First-principles data

According to MACE-MPA-0 (machine-learned potential), LuNbC2 (R-3m) (remark: without LO-TO splitting) has a top zone-centre optical mode of 598 cm⁻¹.

According to MACE-MPA-0 (machine-learned potential), LaYNb2O8 (No. 5) has a cell volume per atom of 14 Å³/atom.

According to CHGNet 0.3.0 (machine-learned potential), Li2TaNbO6 (No. 146) (biaxial ε∥ = +1%, (11-20) plane) has an elastic strain energy of 1.294 meV atom⁻¹ and a mean biaxial stress (tension positive) of 1.853 GPa.

At the DFT-PBEsol level, a sheet of TlI (strained +0.5% along both in-plane axes) shows a harmonic average of the effective mass of holes over crystal directions of 0.289 m_0, an elastic strain energy of 0.307 meV atom⁻¹ and a mean in-plane 2D stress (positive = tensile) of 0.169 N/m.

At the WC level, SrLiMnAs2 (No. 119) shows a magnetization M of 0.8 μB per atom.

In the lab, ZnS (P63mc) shows a volume of 19.81 Å³/atom (diffraction). According to DFT-PBEsol, wurtzite ZnS has a cell volume per atom of 19 Å³/atom.

According to Tersoff (force field), SiGe (Pmna) (-3% biaxial strain in the (001) plane, other dimensions held) has a frequency of the lowest Γ-point optical mode (negative values denote imaginary frequencies) of 119.3 cm⁻¹.

At the DFT-PBEsol level, Hf2ZrTi2N5 (No. 139) shows a cell volume per atom of 11 Å³/atom.